DFT results

r²SCAN run on NaKTeBr₂Cl₄ (C2) finished: highest Γ-point phonon frequency of the simulation cell = 263.2 cm^-1, ΔE_mix vs. P312 KNaTeBr₆ and P312 KNaTeCl₆ = -1.047 meV/atom
r²SCAN run on Al₃Cu₃SiSe₈ (P-4) (remark: without LO-TO splitting) finished: top zone-centre optical mode = 428 cm^-1
PBEsol run on Ta₂GeB (P6₃/mmc) finished: E_form = -0.55 eV atom⁻¹
r²SCAN run on MgTaCo2 (P4/mmm) finished: total magnetic moment per atom = 0.33 μB/atom
DD-r2SCANH run on Mg₂GeSiN₄ (I-4) finished: theoretical minimum direct band gap = 5.763 eV
OFR2 run on SnGaSb (P-3m1), +1.5% [1-100] uniaxial strain finished: theoretical E_gap = 0.00 eV
PBEsol run on MoTi₅ (P-1) finished: lowest ω_opt(Γ) (< 0 if imaginary) = 121.8 cm^-1
HSE06+D3(BJ) run on Sn₃TiSe₈ (P2/m) finished: volume per atom = 23.7 Å^3/atom
PET-OMAD-S (machine-learned potential) run on Ir₂ZnTi (P4/mmm) finished: polycrystalline shear modulus in the Voigt-Reuss-Hill approximation = 71.27 GPa, Hill Young's modulus EH = 193.8 GPa, highest Γ-point phonon frequency of the simulation cell = 244.7 cm^-1, Poisson's ratio (Hill) = 0.359, longitudinal wave velocity of the polycrystalline aggregate = 4.672 km/s, polycrystalline shear wave velocity = 2.189 km/s
PBEsol+SOC run on FeCaO₂ (C2/m) finished: total magnetic moment per atom = 0.78 μB/atom
LDA run on antiperovskite HgMn₃N (remark: not the ground state; doubtful) finished: volume per atom = 11.1 Å^3/atom
LDA (VWN) run on MnFeAl2 (P4/mmm), +2% biaxial strain in the (100) plane, other dimensions held finished: total magnetic moment per atom = 0.59 μB/atom; vs experimental value: unstrained MnFeAl2 (alloy, Pm-3m): saturation moment per atom = 0.44 μB (2 K, SQUID)
BEEF-vdW run on LiH (R3m) finished: theoretical E_gap = 3.66 eV
optB88-vdW run on B2 VRu (Pm-3m), +4.5% uniaxial strain along [111] finished: D(E) averaged from about 0.2 eV below to about 0.2 eV above EF = 1.800 states/eV per atom, mean Fermi velocity ⟨vF⟩ = 2.835 10⁵ m/s, strain-induced change in total energy = 19.12 meV/atom, uniaxial stress σ (positive in tension) = 9.338 GPa
OFR2 run on Cd2HgZnSe4 (Pmm2) finished: E_form = -0.56 eV atom⁻¹
r²SCAN run on chalcopyrite AlAgTe₂, P = 2 GPa finished: relative change in volume ΔV/V0 = -3.760 %